formula; symmetry; case; method; remark; mean atomic volume [Å^3/atom]; experimental value
GaAl6P7; R3m; +2% uniaxial strain along [1-100]; GFN1-xTB (tight binding); -; 21.8; -
InGaSb2; Pm; -; MACE-MPA-0 (machine-learned potential); -; 32.9; -
Ag2AlBZrO6; R3m; -; RPBE; -; 14.3; -
Ti4Ru5Ni; P4/mmm; -1% biaxial strain in the (110) plane; DFT-PBEsol; -; 13.6; -
ZrOHCl; Pmm2; under biaxial strain of -1.6% in the (001) plane; CHGNet 0.3.0 (machine-learned potential); doubtful: it relaxed to a cell whose proportions differ from the given one's by over 8%; 13.7; -
Si3C2Ge; I-4m2; under biaxial strain of -4.5% in the (001) plane; DFT-PBEsol; -; 12.5; -
BaLaBiCl8; C2; -1% axial strain in the [010] direction; DFT-PBEsol; -; 25.6; -
PbZnS2; P63mc; -; r2SCAN+rVV10; -; 23.7; -
Ir11Ni; P-6m2; pressure: 4 GPa; DFT (r2SCAN); -; 13.9; -
Ge5Si3; P3m1; at 1 GPa; MACE-MPA-0 (machine-learned potential); -; 21.9; -
wurtzite ZnS; -; under biaxial strain of -1% in the (0001) plane; DFT-PBE; -; 19.9; unstrained ZnS (P63mc): volume 19.81 Å³/atom (diffraction)
TaNbAsSb; Imm2; pressure: 7.5 GPa; DFT-PBEsol; -; 18.1; -
Ga2TeSe; R3m; -; DFT (LDA); -; 26.2; -
RuMoP; P-62m; -; DFT-PBEsol; -; 13.4; -
NaLiS2; P-3m1; -; MACE-MPA-0+D3(BJ) (machine-learned potential); -; 18.4; -
GaAl3As2N6; P3m1; -; DFT-PBE; -; 12.9; -
YPbPS; P4/mmm; under biaxial strain of +2.4% in the (001) plane; SevenNet-0 (machine-learned potential); -; 25.5; -
MgSiN2; R3m; under biaxial strain of -1.5% in the (0001) plane; DFT-PBE; -; 10.8; -
cubic AlP; -; -; PET-OMat-S (machine-learned potential); -; 20.9; -
PtTe; R-3m; under biaxial strain of +1.5% in the (0001) plane; vdW-DF-cx; -; 23.3; unstrained PtTe (R-3m): volume 22.65 Å³/atom (diffraction)
Si2GeO6; C222; +1% biaxial strain in the (001) plane; rigid-ion Morse (force field); -; 15.0; -
CdSc2SnO6; P-6m2; pressure: 6 GPa; DFT (LDA); -; 12.2; -
B2NP; R3m; -; PET-MAD-S 1.6 (machine-learned potential); -; 8.8; -
PbSnSTe; P4/mmm; pressure: 2 GPa; PET-OMat-S (machine-learned potential); -; 29.4; -
InGa4N3Sb2; Cm; -; DFT-PBE; -; 19.9; -
Nb3MoS8; Pmm2; -; rev-vdW-DF2; -; 19.0; -
ZnWO3; C2/m; -; DFT (r2SCAN); -; 11.3; -
InGaSe2; P-3m1; -; r2SCAN+rVV10; -; 27.0; -
TaNb3N4; Cmmm; -; PET-OMat-S (machine-learned potential); -; 11.0; -
Al2CoCu; P4/mmm; -; MACE-MPA-0 (machine-learned potential); -; 12.3; -
NiB; Pnma; -; DFT-PBEsol; -; 7.9; NiB (Cmcm): volume 8.02 Å³/atom (diffraction)
forsterite (Mg2SiO4); Pnma; -1.6% axial strain in the [100] direction; rigid-ion Morse (force field); -; 10.5; unstrained Mg2SiO4 (Pnma): volume 10.34 Å³/atom (296 K, diffraction)